r2SCAN predicts that hexagonal BaAu$_{4}$Zn$_{6}$ intermetallic (P$\bar{6}$m2, hexagonal) has a calculated band gap of 0.00 eV.
r2SCAN predicts that Hf3RhCu2Al3 (P-62m) has an absorption of a small sphere in water (400 to 700 nm) of 15 μm²/μm³ and an absorption of a small sphere in water (700 to 1350 nm) of 6.0 μm²/μm³.
r²SCAN+rVV10 predicts that rhombohedral SrHfAs$_{2}$ (strontium hafnium arsenide) (R3m, rhombohedral) has a permittivity at 633 nm (ε1) of 1.4 and a permittivity at 633 nm (ε2) of 13.
r2SCAN gives kotoite-type B$_{2}$Mg$_{3}$O$_{6}$ a volume of 9.3 Å³ per atom. In experiments on B2Mg3O6 (Pnnm), the volume is 9.29 Å³/atom (diffraction).
r2SCAN predicts that tetragonal LiHg$_{2}$GaS$_{4}$ (lithium mercury gallium sulfide) (I$\bar{4}$2m, tetragonal) has a calculated least direct gap with spin-orbit coupling of 1.37 eV.
r2SCAN predicts that L10 AuPd has a states at the Fermi level per eV per atom of its element (Pd 4d) of 0.63 and a states at the Fermi level per eV per atom of its element (Au 5d) of 0.13.
r²SCAN+U gives CrVAsO6 (P42nm) an elastic constant (C11) of 338 GPa, an elastic constant (C12) of 207 GPa, an elastic constant (C13) of 170 GPa, an elastic constant (C33) of 488 GPa, an elastic constant (C44) of 148 GPa and an elastic constant (C66) of 249 GPa.
r2SCAN gives SrMn2P4 (I4/mmm) a volume of 18.0 Å³ per atom.
r2SCAN gives Ba2CaMgAl2F14 (C2/c) an elastic constant (C46) of -2.7 GPa.
r2SCAN predicts that cubic Ba$_{2}$PdHfO$_{6}$ (barium palladium hafnium oxide) (Fm$\bar{3}$m, cubic) has a gap slope with pressure of 26.2 meV/GPa, a calculated gap slope with log volume of -4.40 eV, a calculated least direct gap slope with log volume of -4.40 eV and a hydrostatic bulk modulus of 168 GPa.
r²SCAN+U gives monoclinic Sr$_{3}$ZnCoO$_{6}$ (strontium zinc cobalt oxide) (C2/c, monoclinic) a mean spins with what they induce (Co) of 1 μB.
r²SCAN+rVV10 gives orthorhombic SSnTe$_{2}$Y$_{4}$ (Imma, orthorhombic) a colour CIELAB (L*) of 64, a colour CIELAB (a*) of -1, a colour CIELAB (b*) of 1 and a colour CIELAB (C*) of 1.